First-principles data

When orthorhombic HfSnS4 [Cmmm] (uniaxial [100] strain of +0.75%) is calculated with DFT-PBEsol, the volume is 22.7 Å³/atom.

We ran PET-OMAD-S+D3(BJ) (machine-learned potential) on InGa3TeSe3 [P3m1] (-0.8% biaxial strain in the (0001) plane) and found that its volume is 25.0 Å³/atom.

We ran DFT-PBE on rhombohedral Bi3AlO6 [R3] and found that its volume is 14.7 Å³/atom.

We ran CHGNet 0.3.0 (machine-learned potential) on BaMnSb2 [I4/mmm] (-1.2% biaxial strain in the (100) plane) and found that its volume is 30.3 Å³/atom. Experiment gives unstrained BaMnSb2 (I4/mmm) a volume of 31.22 Å³/atom (diffraction).

We ran non-SCC DFTB (tight binding) on orthorhombic SiO2 [Pna21] ((001) plane strained biaxially by -3%) and found that its volume is 13.2 Å³/atom. Experimentally, unstrained SiO2 (P3221) has a volume of 12.56 Å³/atom (diffraction).

We ran DFT-PBE on orthorhombic Ba3ZrTiSnO9 [Amm2] and found that its volume is 14.3 Å³/atom.

We ran DFT-PBEsol on Zn5S4Se [R3m] and found that its volume is 19.9 Å³/atom.

We ran vdW-DF-C09 on cubic In2O [Pn-3m] and found that its volume is 22.2 Å³/atom.

We ran DFT-PBEsol on diamond-cubic Ge [Fd-3m] and found that its volume is 22.9 Å³/atom. Experiment gives Ge (Fd-3m) a volume of 22.63 Å³/atom (diffraction).

We ran DFT-PBEsol on B1 NaBr and found that its volume is 26.0 Å³/atom. Experiment gives it a volume of 26.65 Å³/atom (305 K, diffraction).

When Ta4Ru2C3N3 [P-62m] (-1.5% biaxial strain in the (10-10) plane) is calculated with PET-OMAD-S (machine-learned potential), the volume is 10.3 Å³/atom.

When hexagonal KHgSb [P63/mmc] (uniaxial [1-100] strain of -1.5%) is calculated with PET-OMAD-S (machine-learned potential), the volume is 33.5 Å³/atom.

We ran optB88-vdW on 1T-HfSe2 [P-3m1] and found that its volume is 25.7 Å³/atom.

When W2CSi [R-3m] is calculated with DFT-PBEsol, the volume is 12.6 Å³/atom.

We ran PBE+D3(BJ) on Cs2Zn3N2Se [P6/mmm] and found that its volume is 29.3 Å³/atom.

When trigonal WMoAl10 [P312] (uniaxial [11-20] strain of -0.5%) is calculated with DFT-PBE, the volume is 15.4 Å³/atom.

When tetragonal In3Al2P5 [I-4m2] is calculated with GFN1-xTB (tight binding), the volume is 24.4 Å³/atom.

We ran DFT-r2SCAN on orthorhombic Ba4SrZr5O15 [Cmmm] and found that its volume is 14.7 Å³/atom.

We ran MACE-MPA-0 (machine-learned potential) on CaC2-type BaO2 and found that its volume is 17.4 Å³/atom. When BaO2 (I4/mmm) is measured, the volume is 16.33 Å³/atom (diffraction).

We ran DFT-PBE on CdSeO3 [Pnma] (+0.8% biaxial strain in the (010) plane) and found that its volume is 14.7 Å³/atom. Experiment gives unstrained CdSeO3 (Pnma) a volume of 13.43 Å³/atom (298 K, diffraction).

When cubic NiTa2 [Fm-3m] (uniaxial [001] strain of +1.6%) is calculated with PET-OMAD-S (machine-learned potential), the volume is 17.1 Å³/atom. Measurements on unstrained NiTa2 (I4/mcm) find a volume of 15.55 Å³/atom (diffraction).

We ran DFT-PBEsol on cubic NiFe [Fd-3m] and found that its volume is 10.8 Å³/atom. As measured, NiFe (P4/mmm) has a volume of 11.49 Å³/atom (diffraction).

We ran DFT-r2SCAN on alpha′-NaV2O5 and found that its volume is 12.1 Å³/atom. In the lab, it shows a volume of 12.25 Å³/atom (295 K, diffraction).

We ran r2SCAN+rVV10 on tetragonal ZnSnS2 [P4/nmm] (under 2 GPa) and found that its volume is 22.5 Å³/atom.

We ran DFT (LDA) on trigonal TiSiC2 [P3m1] and found that its volume is 11.4 Å³/atom.

When monoclinic Fe3CoB4 [Pm] (uniaxial [010] strain of +3%) is calculated with PET-OMat-S (machine-learned potential), the volume is 8.0 Å³/atom.

When Sc3Ni5B2 [P4/mbm] is calculated with DFT-PBE, the volume is 12.4 Å³/atom.

We ran SCAN on delta-HfN and found that its volume is 11.3 Å³/atom. As measured, it has a volume of 11.53 Å³/atom (diffraction).

We ran rigid-ion Morse (force field) on orthorhombic SnGeO4 [Cmmm] (uniaxial [001] strain of -1.5%) and found that its volume is 10.6 Å³/atom.

When orthorhombic Ba2OI2 [Ibam] is calculated with DFT-r2SCAN, the volume is 36.5 Å³/atom.

We ran SevenNet-l3i5 (machine-learned potential) on cubic NaI [Fm-3m] (under 0.5 GPa) and found that its volume is 33.8 Å³/atom. When NaI (Fm-3m) at ambient pressure is measured, the volume is 33.90 Å³/atom (diffraction).

We ran PET-OMat-S (machine-learned potential) on tetragonal RbN2 [I4/mmm] ((100) plane strained biaxially by +1.5%) and found that its volume is 23.2 Å³/atom.